Computed values

| compound | symmetry | case | theory | remark | result | experiment |
|---|---|---|---|---|---|---|
| BaPt4O8 | R-3m | - | r2SCAN | doubtful: a missing or small moment may come from starting with too little spin, or none | electronic DOS in a window of about ±0.4 eV centered on the Fermi energy 0.623 states/eV per atom | - |
| AlCu3Pt | Imm2, no. 44 | - | r2SCAN+D3(BJ)-ATM | doubtful: it includes the strain energy of another functional's geometry | formation energy from the elements -0.36 eV per atom | - |
| Ga6BAs7 | R3m, no. 160 | - | r2SCAN | - | volume per atom 21.5 A^3/atom | - |
| Ge7Si4C3 | R3m, no. 160 | ε_biax = +0.8% in the (0001) plane | r2SCAN | - | εzz (z normal to the (0001) plane) -0.277 % | - |
| BiLuSr2O6 | C2/m, no. 12 | ε_biax = -1.6% in the (010) plane | r2SCAN | doubtful | hole conductivity effective mass (directional harmonic mean) 1.459 m₀ | - |
| ordered Sr0.25Ca0.75Cu | P3m1, no. 156 | - | PBEsol | - | bulk modulus B 30 GPa | - |
| Al3Ir2RuSc3 | P-62m, no. 189 | ε = -3.6% along [0001], all other strain components zero | r2SCAN | - | electronic DOS in a window of about ±0.2 eV centered on the Fermi energy 0.738 states/eV per atom; strain energy per atom 12.65 meV per atom; σ_uniaxial (tensile > 0) -6.915 GPa | - |
| HfTiFe4 | P-3m1 | - | SCAN+rVV10 | doubtful | electronic DOS in a window of about ±0.4 eV centered on the Fermi energy 0.618 states/eV per atom; spin polarization near EF -15.85 %; largest atomic spin magnetic moment 2.474 μB | - |
| TiNiSi4 | F222 | on the lattice of TiNiGe4 | HSE06 | - | electronic DOS in a window of about ±0.2 eV centered on the Fermi energy 0.393 states/eV per atom | - |
| NiV | Pm-3m, no. 221 | - | r2SCAN | - | electronic DOS in a window of about ±0.2 eV centered on the Fermi energy 1.139 states/eV per atom; average vF 2.936 10⁵ m/s; spin polarization near EF 8.30 %; largest atomic spin magnetic moment 1.591 μB | - |
| CdNaF3 | Pm-3m, no. 221 | - | PET-MAD-S 1.6+D3(BJ) (machine-learned potential) | - | lowest ω_opt(Γ) (< 0 if imaginary) -135.1 cm⁻¹ | - |
| FeCo4Sn | C2/m | - | PBEsol+DMFT | - | maximum dynamically screened moment of a d shell in the paramagnetic state 1.745 μB; largest instantaneous d-shell magnetic moment 2.315 μB; quasiparticle mass enhancement 2.613 | - |
| Sn2HfTe6 | C2/m, no. 12 | -1% [001] uniaxial strain | MS-B86bl | doubtful | electronic DOS in a window of about ±0.2 eV centered on the Fermi energy 0.480 states/eV per atom | - |
| Ir5Ni | Amm2 | at 4 GPa | r2SCAN | - | longest Ir bond length in the first coordination shell 2.767 Å; volumetric change -1.115 % | - |
| Ni2Ag2In5Bi | P3m1 | -3% biaxial strain in the (0001) plane | AM05 | doubtful | electronic DOS in a window of about ±0.2 eV centered on the Fermi energy 0.467 states/eV per atom | - |
| CBr2Se4 | Pna2_1, no. 33 | -1.5% [010] uniaxial strain | HSE06+D3 | - | theoretical electronic band gap 2.46 eV | - |
| Pt3Ag2IrMo2 | Pmm2, no. 25 | ε = -3% along [001], all other strain components zero | PBEsol | - | theoretical electronic band gap 0.00 eV | - |
| InSbSe2 | C2/c, no. 15 | - | HSE06 | doubtful: it includes the strain energy of another functional's geometry | formation energy from the elements -0.27 eV per atom | - |
| MgLiBN2 | I-4m2, no. 119 | - | AM05+U | - | hole conductivity effective mass (directional harmonic mean) 1.180 m₀; polycrystalline shear modulus in the Voigt-Reuss-Hill approximation 25.10 GPa; modulus of elasticity (Hill average) 68.35 GPa; single-crystal elastic constant C11 116.0 GPa; single-crystal elastic constant C12 51.42 GPa | - |
| PbCa3Se4 | P4/mmm, no. 123 | - | PBEsol | - | formation energy from the elements -1.65 eV per atom | - |
| Sn2Co3Pd4 | C2/m, no. 12 | - | PBEsol+SOC | - | net magnetic moment μ 0.54 μB/atom | - |
| In3Ni2Co | P-3m1, no. 164 | - | r2SCAN | doubtful | formation energy from the elements -0.03 eV per atom | - |
| TiAl3-type Pt3V | - | -1% [001] uniaxial strain | MEAM (force field) | - | volume per atom 14.4 A^3/atom | unstrained Pt3V (I4/mmm): volume = 14.36 Å³/atom (diffraction) |
| LaPd3 | P63/mmc | - | PBEsol | - | lowest ω_opt(Γ) (< 0 if imaginary) 57.13 cm⁻¹ | - |
| ordered Ta0.5Nb0.5Au4 | P4/m, no. 83 | - | MACE-MPA-0 (machine-learned potential) | - | volume per atom 17.6 A^3/atom | - |
| HfPoSe4 | P2/m | - | RS-DDH | - | theoretical electronic band gap 1.59 eV | - |
| SnCuIn2 | Fm-3m, no. 225 | external pressure of 4 GPa | OFR2 | - | electronic DOS in a window of about ±0.2 eV centered on the Fermi energy 0.517 states/eV per atom | - |
| Ga3Ba3Si2SbO14 | P321, no. 150 | - | vdW-DF2 | - | theoretical smallest direct gap 3.635 eV | - |
| NiAs-type MgTe | - | -0.5% [1-100] uniaxial strain | r2SCAN | - | hole conductivity effective mass (directional harmonic mean) 0.352 m₀; strain energy per atom 0.142 meV per atom; σ_uniaxial (tensile > 0) -0.341 GPa | - |
| Sc2PtGa | P4/mmm | - | MACE-MPA-0 (machine-learned potential) | - | single-crystal elastic constant C44 55.18 GPa; Poisson's ratio (Hill) 0.317; longitudinal acoustic velocity (polycrystalline average) 4.250 km s⁻¹; polycrystalline shear wave velocity 2.198 km s⁻¹; Debye temperature from elastic constants 277.2 K | - |
| Hg2ZnSSe2 | P3m1, no. 156 | - | HSE12s | - | theoretical electronic band gap 0.00 eV | - |
| Sc2CuInO4 | P-6m2, no. 187 | - | r2SCAN | - | volume per atom 13.6 A^3/atom | - |